First-principles data

- IrGaS (Pmn21): DFT-HSE06 (remark: without LO-TO splitting) highest Γ-point phonon frequency 440 cm⁻¹
- Mn3HfP2 (I4mm, #107): MACE-MPA-0 (machine-learned potential) (remark: without LO-TO splitting) highest Γ-point phonon frequency 320 cm⁻¹
- CuIrAg4 (I422, #97): BEEF-vdW (remark: without LO-TO splitting) highest Γ-point phonon frequency 246 cm⁻¹
- Mg2GeO4 (I-42m): AM05 (remark: without LO-TO splitting) highest Γ-point phonon frequency 702 cm⁻¹ [measured: Mg2GeO4 (Fd-3m): highest zone-centre phonon 777 cm⁻¹ (powder, Raman)]
- InAl2Y6Mg3 (Immm, #71), shear strain of +3% between the [010] and [001] directions: DFT-PBEsol (remark: without LO-TO splitting) highest Γ-point phonon frequency 253 cm⁻¹
- ZnCuTiMg (F-43m, #216), under 20 GPa: DFT-HSE06 (remark: without LO-TO splitting) highest Γ-point phonon frequency 354 cm⁻¹
- SnS2 (R-3m, #166), +4.5% [1-100] uniaxial strain: rVV10 (remark: without LO-TO splitting) highest Γ-point phonon frequency 318 cm⁻¹ [measured: unstrained SnS2 (P-3m1): highest zone-centre phonon 339 cm⁻¹ (single crystal, room-temperature far-infrared reflectivity)]
- SnNbBa2O6 (Fm-3m, #225): DFT-HSE06 (remark: without LO-TO splitting) highest Γ-point phonon frequency 737 cm⁻¹